Computed values

Calculations on Cd5ZnSSe5 [Pm] with DFT-PBE yield a unit cell dimension a of 7.448 Å, a lattice constant b of 4.281 Å, a cell length c of 10.55 Å and a lattice parameter β (conventional cell) of 90.02 °.
Experiment gives TaIrSi (Pnma) a = 6.381, b = 3.787, c = 7.268 Å (diffraction, on the paper's own axes). With DFT-PBEsol, we obtain for TaIrSi [Pnma] a unit cell dimension a of 6.371 Å, a lattice constant b of 3.780 Å, a cell length c of 7.262 Å, a crystal density of 15.24 g/cm³, an average nearest-neighbor distance of 2.477 Å and a minimum atomic pair distance r_min of 2.390 Å.
Calculations on a zirconium dopant on a titanium site (site 2 of 2) in Ti2IrPtSi4 [Pm] (1 out of 8) with DFT-PBEsol yield a unit cell dimension a of 4.671 Å, a lattice constant b of 3.819 Å, a cell length c of 6.438 Å, a mean distance between the dopant and its 7 nearest neighbours of 2.647 Å and an atomic volume change ΔΩ/Ω0 of 1.224 %.
Calculations on Ti2SiGe [C2/m] with DFT-PBEsol yield a unit cell dimension a of 4.368 Å, a lattice constant b of 3.641 Å, a cell length c of 7.528 Å, a crystal density of 5.469 g/cm³, an average nearest-neighbor distance of 2.595 Å and a lattice parameter β (conventional cell) of 94.84 °.
With PBE+D3(BJ), we obtain for GeScSbSe4 [R3m] a unit cell dimension a of 3.864 Å, a cell length c of 38.31 Å, a crystal density of 5.583 g/cm³, an average nearest-neighbor distance of 2.672 Å and an average spacing between adjacent layers of 12.77 Å.
Calculations on a 2D form of Ge4H with DFT-PBEsol yield a unit cell dimension a of 4.015 Å and a thickness between the outermost atoms of 13.71 Å.
Calculations on an arsenic dopant on an oxygen site (site 1 of 3) in Mg3Zn2O5 [Immm] (x_As = 20%) with DFT-PBEsol yield a unit cell dimension a of 2.898 Å, a lattice constant b of 5.496 Å, a cell length c of 15.27 Å, a mean distance between the dopant and its 6 nearest neighbours of 2.691 Å and an atomic volume change ΔΩ/Ω0 of 27.61 %.
With DFT-PBE, we obtain for a hafnium dopant on a zirconium site in Zr2CN [R-3m] (x_Hf = 25%) a unit cell dimension a of 3.280 Å, a cell length c of 16.09 Å, a mean distance between the dopant and its 6 nearest neighbours of 2.300 Å and an atomic volume change ΔΩ/Ω0 of -0.982 %.
Calculations on a nickel dopant on a cobalt site in Fe7Co [Im-3m] (1 out of 4) with DFT-PBEsol yield a unit cell dimension a of 5.595 Å, a mean distance between the dopant and its 8 nearest neighbours of 2.438 Å and an atomic volume change ΔΩ/Ω0 of 0.121 %.
With DFT-PBE, we obtain for an aluminum dopant on a silicon site in LaPd2Si2 [I4/mmm] (doped with 25% aluminum and biaxially strained by +1.5% in the (001) plane) a unit cell dimension a of 4.369 Å, a cell length c of 9.965 Å, a mean distance between the dopant and its 5 nearest neighbours of 2.552 Å and an atomic volume change ΔΩ/Ω0 of 1.262 %.
In experiments on GeO2 (P41212), a = 4.99, c = 7.06 Å (α-cristobalite type). In experiments on GeO2 (phase not stated), the density is 4.228 g/cm³ (298 K). With DFT-r2SCAN, we obtain for cristobalite-type GeO2 [P41212] a unit cell dimension a of 4.983 Å, a cell length c of 7.114 Å, a crystal density of 3.935 g/cm³, an average nearest-neighbor distance of 1.744 Å and a minimum atomic pair distance r_min of 1.744 Å.
With DFT-PBEsol, we obtain for Ga substituting for Ge (site 5 of 7) in Ge7C [P3m1] (14.3% Ga) a unit cell dimension a of 3.762 Å, a cell length c of 13.03 Å, a mean distance between the dopant and its 4 nearest neighbours of 2.439 Å and an atomic volume change ΔΩ/Ω0 of -0.867 %.
With DFT-PBEsol, we obtain for GaAl6As5Sb2 [Cm] a unit cell dimension a of 7.118 Å, a lattice constant b of 4.110 Å and a cell length c of 23.63 Å.
Measurements on RuO2 (Pa-3) find a = 4.859 Å (time-of-flight neutron powder diffraction). Measurements on RuO2 (P42/mnm) find a density of 7.05 g/cm³. With DFT-PBEsol, we obtain for modified-fluorite RuO2 a unit cell dimension a of 4.819 Å, a crystal density of 7.897 g/cm³, an average nearest-neighbor distance of 1.973 Å and a minimum atomic pair distance r_min of 1.973 Å.
With DFT-PBEsol, we obtain for a nickel dopant on a rhodium site in MoRh [R-3m] (-1% (0001) biaxial strain ({111} of the parent cubic lattice), 1 out of 16 replaced) a unit cell dimension a of 2.694 Å, a cell length c of 13.48 Å, a mean distance between the dopant and its 12 nearest neighbours of 2.694 Å and an atomic volume change ΔΩ/Ω0 of -0.265 %.
With DFT-PBEsol, we obtain for HfTiO4 [Pmc21] a unit cell dimension a of 3.850 Å, a lattice constant b of 9.296 Å and a cell length c of 6.133 Å.
With DFT-PBE, we obtain for a 2D form of In2SeTe a unit cell dimension a of 4.219 Å, an average nearest-neighbor distance of 2.771 Å, a thickness between the outermost atoms of 5.472 Å and a mean separation ⟨d⟩ between tellurium and its 3 closest neighbors of 2.840 Å.
Calculations on Zn3BN3 [P4/mmm] with DFT-PBE yield a unit cell dimension a of 3.068 Å and a cell length c of 7.993 Å.
With rev-vdW-DF2, we obtain for Sb4SeTe5 [P-1] a unit cell dimension a of 4.271 Å, a lattice constant b of 7.392 Å and a cell length c of 10.37 Å.
Calculations on an aluminum dopant on a zinc site in Mg4CdZnO6 [P-3m1] (1 out of 4) with DFT-PBEsol yield a unit cell dimension a of 3.037 Å, a cell length c of 15.09 Å, a mean distance between the dopant and its 6 nearest neighbours of 1.987 Å and an atomic volume change ΔΩ/Ω0 of 0.363 %.
Experimentally, KCrP2S7 (C2) has a = 8.515, b = 9.585, c = 6.305 Å (X-ray diffraction, on the paper's own axes). With DFT-PBE, we obtain for KCrP2S7 [C2] a unit cell dimension a of 8.641 Å, a lattice constant b of 9.792 Å and a cell length c of 6.592 Å.
Calculations on In2GaAlAs4 [Pmm2] with DFT-PBEsol yield a unit cell dimension a of 4.150 Å, a lattice constant b of 8.308 Å, a cell length c of 5.886 Å, a crystal density of 5.122 g/cm³, an average nearest-neighbor distance of 2.511 Å and a mean separation ⟨d⟩ between arsenic and its 4 closest neighbors of 2.547 Å.
Calculations on a nickel dopant on a zinc site in MgZnO2 [Pmn21] (1 out of 8) with DFT-PBE yield a unit cell dimension a of 3.290 Å, a lattice constant b of 5.705 Å, a cell length c of 5.218 Å, a mean distance between the dopant and its 4 nearest neighbours of 1.999 Å and an atomic volume change ΔΩ/Ω0 of -0.277 %.
Calculations on TaNbC2 [P-6m2] with DFT-PBEsol yield a unit cell dimension a of 3.676 Å and a cell length c of 4.394 Å.
With DFT-PBE, we obtain for a tin dopant on a germanium site in WGeSi [I4mm] (1 out of 9) a unit cell dimension a of 3.302 Å, a cell length c of 8.152 Å, a mean distance between the dopant and its 10 nearest neighbours of 2.758 Å and an atomic volume change ΔΩ/Ω0 of 1.768 %.
Experimentally, SbO2 (C2/c) has a = 12.061, b = 4.836, c = 5.383 Å (single crystal, single-crystal X-ray diffraction, on the paper's own axes). Experimentally, SbO2 (cervantite, Pna21) has a density of 6.5 g/cm³ (typical value for natural mineral). Calculations on β-SbO2 with DFT-r2SCAN yield a unit cell dimension a of 12.10 Å, a lattice constant b of 4.865 Å, a cell length c of 5.397 Å, a crystal density of 6.636 g/cm³, an average nearest-neighbor distance of 1.997 Å and a lattice parameter β (conventional cell) of 104.3 °.
Calculations on a silver dopant on a nickel site (site 1 of 2) in CoNi3Si8 [Cmmm] (1 out of 6) with DFT-PBEsol yield a unit cell dimension a of 7.721 Å, a lattice constant b of 10.78 Å, a cell length c of 3.853 Å, a mean distance between the dopant and its 8 nearest neighbours of 2.491 Å and an atomic volume change ΔΩ/Ω0 of 4.538 %.
Calculations on HfPtS4 [P2/m] with PBE+D3(BJ) yield a unit cell dimension a of 5.634 Å, a lattice constant b of 3.590 Å, a cell length c of 5.862 Å, a crystal density of 7.035 g/cm³, an average nearest-neighbor distance of 2.441 Å and a lattice parameter β (conventional cell) of 92.31 °.
Calculations on a chlorine dopant on an oxygen site (site 3 of 3) in Ta2O5 [Pmmn] (x_Cl = 5%) with DFT-PBEsol yield a unit cell dimension a of 3.859 Å, a lattice constant b of 13.36 Å, a cell length c of 3.839 Å, a mean distance between the dopant and its 2 nearest neighbours of 2.451 Å and an atomic volume change ΔΩ/Ω0 of 2.572 %.
Experimentally, HfSe2 (P-3m1) has a = 3.748, c = 6.159 Å (octahedral coordination). With PBE+D3(BJ), we obtain for CdI2-type HfSe2 a unit cell dimension a of 3.726 Å and a cell length c of 6.132 Å.
With DFT-PBE, we obtain for B substituting for Si in alpha-quartz SiO2 [P3121] (16.7% B) a unit cell dimension a of 4.894 Å, a cell length c of 5.456 Å, a mean distance between the dopant and its 4 nearest neighbours of 1.464 Å and an atomic volume change ΔΩ/Ω0 of -5.056 %.
Calculations on a magnesium dopant on an indium site in cubic InN (1 out of 16) with DFT-PBE yield a unit cell dimension a of 5.035 Å, a mean distance between the dopant and its 4 nearest neighbours of 2.121 Å and an atomic volume change ΔΩ/Ω0 of -1.067 %.